Computed values

Within LDA, BiRh2 [Fm-3m, no. 225] is found to have a near-Fermi-level density of states (DOS, window half-width ≈ 0.2 eV) of 0.457 states/eV per atom and an average Fermi velocity of 6.400 10⁵ m/s.
YLuSi2O7 [C2] (on the lattice of LuScSi2O7) was studied in PBEsol, where its calculated Eg equals 5.0 eV.
Within PBE, KSbN2O8 [R-3, no. 148] ((0001) plane strained biaxially by -1.5%) is found to have an energy relative to the unstrained structure of 2.399 meV/atom and an average in-plane stress (tensile positive) of -2.007 GPa.
SnSiO4 [Cmmm, no. 65] was studied in PBEsol, where its wavenumber of the lowest-lying optical phonon at the Brillouin zone centre (negative if imaginary) equals 134.8 1/cm.
AlZnMn2 [P4/mmm, no. 123] (under uniaxial strain of +1.6% in the [001] direction, other dimensions fixed) was studied in PBE, where its near-Fermi-level density of states (DOS, window half-width ≈ 0.2 eV) equals 0.692 states/eV per atom, its average Fermi velocity equals 3.725 10⁵ m/s, its spin polarization ratio near the Fermi energy equals -46.92 % and its largest single-site spin moment (m_max) equals 2.580 Bohr magnetons.
BaPb2Sn3O9 [P4/mmm] (+3% biaxial strain in the (001) plane, other dimensions held) was studied in PBE, where its average in-plane stress (tensile positive) equals 8.414 GPa.
A 2D sheet of ZrSSe was studied in WC, where its E_vac − E_VBM equals 5.9 eV.
Zn7SeSTe5 [Cm, no. 8] was studied in WC, where its V/N equals 26 A^3/atom.
Mn4Ni3PbO12 [R-3, no. 148] was studied in PBE+U, where its largest single-site spin moment (m_max) equals 3.900 Bohr magnetons.
Within PBE, Ga2CuAgSe4 [I-4, no. 82] ((001) plane strained biaxially by +2%) is found to have an energy relative to the unstrained structure of 3.575 meV/atom and an average in-plane stress (tensile positive) of 1.175 GPa.
TiCdAg2O4 [P-3m1, no. 164] was studied in PBEsol, where its ΔHf equals -1.2 eV atom⁻¹.
Within LDA, Sr2HfSnO6 [I4/m] (+2% uniaxial strain along [110], other dimensions held) is found to have a calculated Eg (direct) of 4.243 eV.
SiGe [P2/c] was studied in PBEsol, where its V/N equals 17 A^3/atom.
SnGe3Si2N8 [Imm2, no. 44] was studied in PBE, where its electron band mass equals 0.25 m_e.
Within r2SCAN, rock salt cesium bromide (remark: without LO-TO splitting) is found to have a highest-frequency Γ mode without LO–TO splitting of 74 1/cm. In the lab, CsBr (Pm-3m) shows a highest zone-centre phonon of 76.39 cm⁻¹ (measured phonon dispersion).
Within B3LYP, CuNa3O3 [P4_2/mnm, no. 136] (+1.5% equibiaxial strain in (110), other strain components zero) is found to have a calculated Eg (direct) of 3.006 eV.
PdPtSe4O10 [P-1] (+0.8% uniaxial strain along [001]) was studied in rVV10, where its energy relative to the unstrained structure equals 0.076 meV/atom and its axial stress under uniaxial loading (tensile positive) equals 0.228 GPa.
AlInN2 [P3m1, no. 156] was studied in HSE06, where its calculated Eg equals 2.0 eV. Measurements on Al0.5In0.5N (alloy, wurtzite, P63mc) find an optical gap of 2.56 eV (film, sputtered on sapphire, degenerate n-type 10^20-10^21 cm-3, Burstein-Moss shifted).
Within MACE-MPA-0 (machine-learned potential), Ag5LaBa2Te6 [C2/m, no. 12] is found to have a Hill shear modulus of 14.99 GPa and a Young's modulus (Voigt–Reuss–Hill average) of 38.88 GPa.
Within LDA, SnKCsCl6 [P4_2/mmc, no. 131] is found to have an electron band mass of 0.47 m_e.
bcc tungsten was studied in LAK, where its near-Fermi-level density of states (DOS, window half-width ≈ 0.2 eV) equals 0.348 states/eV per atom and its average Fermi velocity equals 8.758 10⁵ m/s.
Within PBEsol, Fe7CoPdNi5 [P4mm] (-1% biaxial strain in the (001) plane) is found to have a lattice parameter a of 2.489 angstrom, a unit cell dimension c of 24.94 angstrom, a ρ of 9.132 g/cm^3, an average nearest-neighbor distance ⟨dNN⟩ of 2.477 angstrom, a min. Co–1NN distance of 2.464 angstrom and a d_max from Co to its first coordination shell of 2.489 angstrom.
Rh3YB [Pm-3m, no. 221] (fixed LaRh3B cell) was studied in PBEsol, where its near-Fermi-level density of states (DOS, window half-width ≈ 0.2 eV) equals 0.746 states/eV per atom.
Within r2SCAN, GaSb (gallium antimonide) [Pmmn, no. 59] is found to have a near-Fermi-level density of states (DOS, window half-width ≈ 0.4 eV) of 0.384 states/eV per atom.
SnSi2C3 [I-4m2, no. 119] was studied in PBEsol, where its ρ equals 4.860 g/cm^3, its average nearest-neighbor distance ⟨dNN⟩ equals 1.947 angstrom, its lattice parameter a equals 3.230 angstrom, its unit cell dimension c equals 13.82 angstrom and its average distance from the Sn site to its 4 nearest neighbors equals 2.129 angstrom.
Within PBE+D3, Zn2GeSiN4 [Pc, no. 7] ((001) plane strained biaxially by +1.5%) is found to have a calculated Eg of 2.5 eV.
MoWO6 [Fm-3m, no. 225] ((001) plane strained biaxially by -2.4%) was studied in PET-OMAD-S (machine-learned potential), where its V/N equals 13 A^3/atom.
pyrite FeS2 [Pa-3] was studied in MACE-MPA-0 (machine-learned potential) (remark: without LO-TO splitting), where its highest-frequency Γ mode without LO–TO splitting equals 387 1/cm. As measured, FeS2 (Pa-3) has a highest zone-centre phonon of 430 cm⁻¹ (pyrite, cubic, single crystal, 300 K, micro-Raman).
Within r2SCAN, GaScO3 [C2/m, no. 12] (remark: doubtful: it includes the strain energy of another functional's geometry) is found to have a ΔHf of -3.0 eV atom⁻¹.
Within PBEsol, Ge2Si3 [Imm2] (+1% uniaxial strain along [001], other dimensions held) is found to have an electron band mass of 0.26 m_e.
Within PBE+U, FeMnCO4 [Pnma, no. 62] is found to have a magnetic moment of 0.0 μB/atom.
In4Al2As5Sb [Cm] (+2% biaxial strain in the (100) plane, other dimensions held) was studied in PBEsol, where its calculated Eg equals 0.0 eV.